- δ-tantalum nitride, at 2.5 GPa: LAK volume per atom 10.8 A^3/atom; vs experiment: TaN (P6/mmm) at ambient pressure: volume 11.28 Å³/atom (diffraction)
- gamma-lead tetragermanate, +1.2% uniaxial strain along [100]: PBEsol volume per atom 12.8 A^3/atom; vs experiment: unstrained PbGe4O9 (C2): volume 12.59 Å³/atom (diffraction)
- CdPb₂S₂Se (C2/m): PBEsol volume per atom 24.6 A^3/atom
- LuCa₃NP₂ (Immm): PBEsol volume per atom 21.1 A^3/atom
- Sn2BiScSe2S3 (Cm): PBEsol volume per atom 25.4 A^3/atom
- BaTiP₂ (barium titanium phosphide) (Cmcm): PBEsol volume per atom 23.1 A^3/atom
- Zr-Mn-Ga-Pb compound ZrMn₆GaPb₅ (P6̄m2): PBEsol (remark: not the ground state) volume per atom 17.4 A^3/atom
- NaBiW₂S₈ (sodium bismuth tungsten sulfide) (C2/m): HSE06 volume per atom 23.7 A^3/atom
- BS (P-3m1): PET-OMAD-S+D3(BJ) (machine-learned potential) volume per atom 13.0 A^3/atom
- Ti-Ta-Nb compound TiTa₆Nb₂ (P3̄m1): r²SCAN volume per atom 17.9 A^3/atom
- ordered Cd₀.₂₅Mg₀.₇₅Se (Pmm2): HSE06 volume per atom 26.9 A^3/atom
- PtGe6S2Se5 (C2/m), at 2 GPa: MACE-MPA-0 (machine-learned potential) volume per atom 20.9 A^3/atom
- carbon ditelluride (Cmce), at 6 GPa: LDA volume per atom 20.4 A^3/atom
- ordered Ba₀.₂₅Sr₀.₂₅Ca₀.₅ZnGe (C2/m): PBEsol volume per atom 23.0 A^3/atom
- Ba₂CaTaO₆ (barium calcium tantalum oxide) (C2/m), -1% biaxial strain in the (001) plane: r²SCAN volume per atom 15.3 A^3/atom
- LaCu2Ga2 (P4/nmm): r²SCAN+rVV10 volume per atom 18.1 A^3/atom
- Hf4ZrS5Se5 (P3m1): r²SCAN+D3(BJ) volume per atom 23.8 A^3/atom
- Ag2AuIn4 (C2/m): PBEsol volume per atom 22.5 A^3/atom
- Fe-Pt-Pd compound Fe₅Pt₄Pd (Pmmm), at 12 GPa: PBEsol volume per atom 12.7 A^3/atom
- SrCaY4O8 (F-43m), -0.8% biaxial strain in the (001) plane: r²SCAN volume per atom 16.2 A^3/atom
- barium hexafluorosilicate (R3̄): HSE06 volume per atom 15.0 A^3/atom; vs experiment: BaSiF6 (R-3m): volume 13.08 Å³/atom (diffraction)
- C₂₂H₂₄S₂ (P1̄), at 3 GPa: r²SCAN+D3(BJ) volume per atom 7.8 A^3/atom; vs experiment: C22H24S2 (P-1) at ambient pressure: volume 9.79 Å³/atom (300 K, diffraction)
- ordered Cd₀.₂₅Hg₀.₂₅Zn₀.₅S (Pm): SevenNet-l3i5+D3(BJ) (machine-learned potential) volume per atom 22.3 A^3/atom
- ordered W₁.₅Mo₁.₅Pt (P4̄m2), -1.2% biaxial strain in the (001) plane: r²SCAN volume per atom 15.4 A^3/atom